First-principles data

Ba₂HgSbO₆ (Fm3̄m, No. 225) / r2SCAN+rVV10 / plasma frequency along a: 2.87 eV / plasma frequency along b: 2.87 eV / plasma frequency along c: 2.87 eV / highest plasma frequency of any direction: 2.87 eV
GeS (P2₁3, No. 198) / a learned potential, on a structure that the potential relaxed and DFT didn't / volume by a learned potential, on a structure that it relaxed and DFT didn't: 20.61 Å³ per atom / formation energy by a learned potential, on a structure that it relaxed and DFT didn't: -0.293 eV per atom / energy above rivals by a learned potential, on a structure that it relaxed and DFT didn't: 38 meV per atom [experiment: GeS (Pnma): volume 20.48 Å³/atom (diffraction), formation enthalpy -69 kJ/mol (298 K)]